Calculations on cubic Ca3 O1 Zn1 (Pm-3m) (+2% isotropic strain within the (110) plane) with HSE yield an average volume per atom of 23.3 Å^3/atom.
Calculations on anti-CdI2-type Ti2O (P-3m1) with GFN1-xTB (tight binding) yield an average volume per atom of 12.5 Å^3/atom.
With PET-OMat-S (machine-learned potential), we obtain for Co5Al (P-62m) (at 4 GPa) an average volume per atom of 10.9 Å^3/atom.
With LDA, we obtain for hexagonal Ag3 C1 (P6322) an average volume per atom of 14.4 Å^3/atom.
With r²SCAN, we obtain for tetragonal Ca1 Fe1 Ir1 P2 (I-4m2) an average volume per atom of 15.1 Å^3/atom.
With r²SCAN, we obtain for Nb4W2Mo3 (P-3m1) an average volume per atom of 16.7 Å^3/atom.
With GGA-PBEsol, we obtain for tetragonal Hf5 Rh4 Sc1 (P4/mmm) an average volume per atom of 17.7 Å^3/atom.
With PET-OMat-S (machine-learned potential), we obtain for cubic C4 Cr3 Nb1 (Pm-3m) (-2% isotropic strain within the (001) plane) an average volume per atom of 9.2 Å^3/atom.
With r²SCAN, we obtain for monoclinic Hg1 Pb1 Te2 (C2/m) an average volume per atom of 31.5 Å^3/atom.
Calculations on Hf4Ru5Zn (P4/mmm) (at 15 GPa) with PET-MAD-S 1.6 (machine-learned potential) yield an average volume per atom of 15.1 Å^3/atom.
Calculations on orthorhombic Ca1 O6 Pd2 Sr1 (Amm2) (under uniaxial strain of -1.6% in the [010] direction) with r²SCAN yield an average volume per atom of 11.7 Å^3/atom.
With HSE06+D3(BJ), we obtain for triclinic C6 Cl4 F8 N2 O6 (P-1) an average volume per atom of 15.2 Å^3/atom.
With r²SCAN+rVV10, we obtain for Ge3Si3C4 (R3m) (at 1 GPa) an average volume per atom of 12.9 Å^3/atom.
Calculations on rhombohedral Bi2 Ga1 Sb1 Te6 (R3m) with rVV10 yield an average volume per atom of 33.7 Å^3/atom.
Calculations on Cs4Ca2Cl4IBr3 (Amm2) (+1% uniaxial strain along [010]) with r²SCAN yield an average volume per atom of 38.9 Å^3/atom.
Calculations on Si-V with rSCAN yield an average volume per atom of 14.9 Å^3/atom. In the lab, Si (Fd-3m) shows a volume of 20.02 Å³/atom (298 K, diffraction).